Calculated properties

DFT (LDA) run on protoenstatite (magnesium metasilicate) finished: formation energy from the elements = -3.2 eV atom⁻¹; vs observed: formation enthalpy = -3086.2 kJ/mol for Mg2Si2O6 (protoenstatite, 298 K)
AM05 run on monoclinic ordered Hf₀.₂₅Zr₀.₇₅O₂ (C2/m) finished: computed Eg = 3.6 eV
rSCAN run on trigonal ordered CuGa₀.₅Al₀.₅O₂ (P3̄m1) finished: computed Eg = 1.7 eV; vs observed: CuGa0.5Al0.5O2 (alloy, R-3m): band gap = 2.84 eV (optical absorption)
DFT-PBE run on tetragonal cesium lead iodide finished: formation energy from the elements = -1.2 eV atom⁻¹; vs observed: CsPbI3 (Pnma): formation enthalpy = -1.117 eV/atom (solution calorimetry in DMSO)
DFT-PBE run on orthorhombic AuCuSn₂ (Imm2), -3% isotropic strain within the (100) plane finished: strain energy = 14.43 meV/atom, average of the two in-plane principal stresses (tension taken as positive) = -3.602 GPa
optB86b-vdW run on Cd2HgS2Se (P3m1), +0.8% biaxial strain in the (0001) plane finished: atomic volume = 27 Å³/atom
PET-OMat-S+D3(BJ) (machine-learned potential) run on TiGeO4 (Cmmm), +0.8% biaxial strain in the (001) plane finished: atomic volume = 10 Å³/atom
HSE06@PBE run on trigonal ordered Ga₀.₅Al₀.₅N (P3m1), under uniaxial strain of -1.5% in the [0001] direction finished: computed lowest direct bandgap = 3.966 eV
MACE-MPA-0 (machine-learned potential) run on ZnSiN2 (R3m) (remark: without LO-TO splitting) finished: top zone-centre optical mode = 967 cm-1
DFT (LDA) run on orthorhombic Fe₃Co (Cmmm), under uniaxial strain of +3% in the [010] direction finished: mean density of states in a window of roughly ±0.2 eV centred on EF = 0.813 states/eV per atom, mean Fermi velocity ⟨vF⟩ = 3.220 10⁵ m/s, spin polarization ratio near the Fermi energy = -22.66 %, maximum local spin moment = 2.531 μ_B
DFT-PBE run on InAlNSb (P3m1), +2% uniaxial strain along [0001] (remark: doubtful) finished: strain energy = 3.033 meV/atom
DFT (LDA) run on hexagonal Tl₃Al (P6̄m2) (remark: doubtful) finished: mean density of states in a window of roughly ±0.2 eV centred on EF = 0.343 states/eV per atom